rVV10 gives germanium diselenide [I-42d, tetragonal] (remark: doubtful: it relaxed to a cell whose proportions differ from the given one's by over 8%) a volume of 27.7 Å³/atom.
DFT-PBEsol gives Ba2PtCu [R3m, rhombohedral] a volume of 34.9 Å³/atom.
DFT-r2SCAN gives Ti6PdSn [P3] a volume of 16.9 Å³/atom.
DFT-r2SCAN gives Zn2GaGe [Pmma, orthorhombic] (remark: doubtful: it relaxed to a cell whose proportions differ from the given one's by over 8%) a volume of 16.9 Å³/atom.
DFT-PBEsol predicts that epsilon-AuSn2 has a volume of 24.0 Å³/atom. Measurements on AuSn2 (Pbca) find a volume of 23.88 Å³/atom (diffraction).
SevenNet-l3i5 (machine-learned potential) predicts that Cs2Ru4As3P [Amm2, orthorhombic] has a volume of 24.7 Å³/atom.
PET-OMat-S (machine-learned potential) gives NiCr2TiO6 [R3] a volume of 10.3 Å³/atom.
DFT-PBEsol gives NpNi2 [R-3m, rhombohedral] (under uniaxial strain of +1% in the [0001] direction) a volume of 13.9 Å³/atom. In experiments on unstrained NpNi2 (Fd-3m), the volume is 14.90 Å³/atom (diffraction).
DFT-r2SCAN gives Al5GaN5As [P1, triclinic] a volume of 12.2 Å³/atom.
PET-OMAD-S (machine-learned potential) gives strontium hafnate [Cmcm, orthorhombic] (under uniaxial strain of -1% in the [100] direction) a volume of 20.4 Å³/atom.
DFT-r2SCAN predicts that Hf4AuIn3 [I4/mmm, tetragonal] has a volume of 20.6 Å³/atom.
DFT-r2SCAN predicts that Al3B4P5As2 [Imm2] (-0.75% biaxial strain in the (010) plane) has a volume of 15.6 Å³/atom.